formula & symmetry & case & functional & remark & result & measured \\
\hline
lanthanum orthoniobate (LaNbO$_{4}$) & C2/m & - & HSE & - & computed minimum direct band gap 5.138 eV & LaNbO4 (monoclinic fergusonite, C2/c): band gap = 4.35 eV (powder, UV-vis diffuse reflectance) \\
Rb3OI & Pm-3m & - & N12 & - & computed minimum direct band gap 0.593 eV & - \\
ordered Hg$_{0.4}$Zn$_{0.6}$S$_{0.4}$Te$_{0.6}$ & Imm2 & +2% [100] uniaxial strain, lateral dimensions fixed & HSE12+SOC & - & computed minimum direct band gap 0.821 eV; elastic strain energy 2.983 meV/atom; uniaxial normal stress (compression negative) 1.726 GPa & - \\
ZrTi$_{2}$Se$_{6}$ & R-3 & under biaxial strain of +1.5% in the (0001) plane & HSE12s & - & computed minimum direct band gap 1.123 eV & - \\
NaLi$_{2}$SeCl & I4mm & - & SCAN+rVV10 & - & computed minimum direct band gap 3.115 eV & - \\
Tl$_{2}$PdCl$_{3}$Br & Amm2 & -1.6% uniaxial strain parallel to [001] & DSH+SOC & - & computed minimum direct band gap 3.893 eV & - \\
KLi2As & R3m & - & SCAN & - & computed minimum direct band gap 0.616 eV & - \\
ordered Si$_{0.5}$Sn$_{0.5}$ & P6$_{3}$mc & pressure: 1 GPa & PBEsol+SOC & doubtful: the gap is so narrow that the bands may be crossed or inverted & computed minimum direct band gap 0.058 eV & - \\